First-principles data

In7GaTeSe7 in P3m1 by r2SCAN+rVV10 (remark: doubtful: it includes the strain energy of another functional's geometry) → heat of formation -0.60 eV/atom
VNCl in Cmmm by DFT-PBE → lattice parameter along the a axis 6.332 Å, b lattice parameter 8.767 Å, cell length c 2.993 Å, ρ 4.014 g/cc, mean nearest-neighbor separation 2.065 Å, minimum distance from N to its nearest neighbors 1.881 Å
SiZrO4 in I-4m2, -1.2% biaxial strain in the (001) plane by GLLB-SC → calculated energy band gap 6.09 eV [measured: unstrained SiZrO4 (amorphous): band gap 6.0 eV]
Cu2FI in P3m1 by DFT-PBEsol → cell volume per atom 18.5 Å^3/atom
InNbC2 in P6_3mc by DFT-PBE → lowest q = 0 optical phonon frequency ν_opt (minus sign if imaginary) 53.65 cm^-1
AlSb in F-43m, -1.2% biaxial strain in the (111) plane by DFT-PBEsol → lowest q = 0 optical phonon frequency ν_opt (minus sign if imaginary) 316.2 cm^-1, average high-frequency dielectric constant 11.86, directionally averaged long-wavelength refractive index 3.443 [measured: unstrained AlSb (F-43m): refractive index 3.2 (optical region); unstrained AlSb (zincblende, F-43m): electronic permittivity 10.24 (from refractive index)]
GeZnSeTe in P-6m2 by rev-vdW-DF2 → heat of formation -0.05 eV/atom
Ni2SnBi in P-6m2, at 16 GPa by DFT-r2SCAN → volume change -10.28 %
W2V2S7Se in Pm, on the lattice of W2Mo2S7Se by HSEsol → calculated energy band gap 0.00 eV
SrHgPI in Pmm2 by r2SCAN+D3(BJ)-ATM → GH 15.77 GPa, Young's modulus (Voigt–Reuss–Hill average) 39.35 GPa, Poisson's ratio from the Hill-averaged bulk and shear moduli 0.248, aggregate compressional wave velocity VP 2.932 km/s, transverse sound velocity vt of the polycrystalline aggregate 1.698 km/s
Mn2HfTiO6 in R3 by SevenNet-l3i5 (machine-learned potential) → c44 62.22 GPa, Poisson's ratio from the Hill-averaged bulk and shear moduli 0.328, aggregate compressional wave velocity VP 6.385 km/s, transverse sound velocity vt of the polycrystalline aggregate 3.234 km/s, elastic Debye temperature θD 475.4 K
SnHfO3 in R-3, -3% biaxial strain in the (0001) plane by r2SCAN+rVV10 → calculated minimum direct energy gap 3.360 eV
ordered Al0.75In0.25P in P-43m, +1% biaxial strain in the (001) plane by DFT-PBEsol → lowest q = 0 optical phonon frequency ν_opt (minus sign if imaginary) 91.94 cm^-1
CsCl-type TiRu by CHGNet 0.3.0 (machine-learned potential) → cell volume per atom 14.7 Å^3/atom [measured: volume 14.42 Å³/atom (diffraction)]
ordered In0.75Ga0.25Te, free-standing 2D crystal by DFT-PBEsol → mean nearest-neighbor separation 2.717 Å, thickness between the outermost atoms 5.544 Å, lattice parameter along the a axis 4.215 Å, b lattice parameter 7.310 Å, average nearest-neighbor distance at the 3-coordinate Te site 2.795 Å
LaFeGe3 in I4mm by PET-OMat-S (machine-learned potential) → cell volume per atom 19.1 Å^3/atom [measured: volume 19.01 Å³/atom (295 K, diffraction)]
SnCdSeTe in R3m by rVV10 (remark: without LO-TO splitting) → ω_max(Γ) 124 cm^-1
perovskite YGaO3 in Pnma by HSE03 → calculated energy band gap 5.49 eV
MgTi2O4 in Fd-3m, at 2.5 GPa by DFT-r2SCAN → electronic DOS in a window of about ±0.4 eV centered on the Fermi energy 0.570 states/eV per atom
Ti5HfCN5 in Cm, -0.5% uniaxial strain along [100] by DFT-PBE → lattice parameter along the a axis 13.30 Å, b lattice parameter 3.054 Å, cell length c 6.104 Å, ρ 6.872 g/cc, mean nearest-neighbor separation 2.107 Å, minimum distance from Hf to its nearest neighbors 2.194 Å
TiPtSi in Pnma, -0.8% biaxial strain in the (001) plane by PET-OMAD-S (machine-learned potential) → cell volume per atom 14.4 Å^3/atom
β-tin Ge in I4_1/amd by DFT-r2SCAN → electronic DOS in a window of about ±0.2 eV centered on the Fermi energy 0.367 states/eV per atom, mean Fermi velocity ⟨vF⟩ 13.97 10⁵ m/s
Ta2O5 in Pmm2, -3% biaxial strain in the (001) plane by DFT-PBE → orientationally averaged effective hole mass (harmonic average) 2.004 m0, strain energy 26.38 meV atom⁻¹, half-trace of the in-plane stress tensor (compression negative) -10.80 GPa
ordered Na0.5Li2.5Sb in P3m1 by DFT-PBEsol → K0 28 GPa